First-principles data

cubic HfTi3 (Pm-3m, cubic)
functional: GGA-PBEsol
density of states within about 0.4 eV of the Fermi level: 1.588 states/eV per atom
highest zone-centre vibration of the computed cell: 207.7 cm⁻¹
energy of mixing from Hf and Ti in the Fm-3m structure: 21.67 meV/atom

B19 WIr (Pmma), -0.75% biaxial strain in the (001) plane
functional: PET-OMat-S (machine-learned potential)
volume: 15.0 Å³ per atom
observed: unstrained WIr (Pmma): volume 14.78 Å³/atom (diffraction)